BaGeAs2O8 (C2/m)
functional: DD-r²SCANH
computed band gap: 7.05 eV

Co2PdSn4 (R-3m), (0001) biaxial strain, ε = +2.25%
functional: HSE03
computed band gap: 0.00 eV

Sr3InO (Pm-3m), (001) biaxial strain, ε = -1%
functional: HSE06
computed band gap: 0.00 eV

BaCdGa3 (I-4m2)
functional: HSE06
computed band gap: 0.00 eV

B20 RuSi, (001) biaxial strain, ε = +1.5%
functional: HSE06
computed band gap: 0.65 eV
observed: unstrained RuSi (P213): band gap 0.26 eV (electrical transport)

K2AgNbO4 (I-4), keeping the K2NaNbO4 lattice
functional: HISS+SOC
computed band gap: 4.44 eV

Mg2OS (Pmmn), pressurized to 4 GPa
functional: HSE06
computed band gap: 4.33 eV

BaNiF6 (R-3m)
functional: r2SCAN
computed band gap: 2.20 eV

CaMg2H6 (P4/mmm), keeping the SrMg2H6 lattice
functional: PBE0
computed band gap: 4.22 eV

SrLaCuGa (F-43m)
functional: HSE06
computed band gap: 0.00 eV

TaAl4 (I4/m)
functional: r2SCAN
computed band gap: 0.00 eV

In2Ga3P2Sb3 (R3m)
functional: HSE06
computed band gap: 0.00 eV

AlB2P2As (Imm2), +1% biaxial strain in the (100) plane, other dimensions held
functional: HSE06
computed band gap: 0.91 eV

InGaZnO4 (R3m), -0.75% [1-100] uniaxial strain
functional: DD-r²SCANH+SOC
computed band gap: 4.00 eV
observed: unstrained InGaZnO4 (R-3m): band gap 3.5 eV (single crystal)

RbSnAs (R3m)
functional: MS2
computed band gap: 0.77 eV

MgZn2S3 (Pmn2_1)
functional: HSE06
computed band gap: 3.62 eV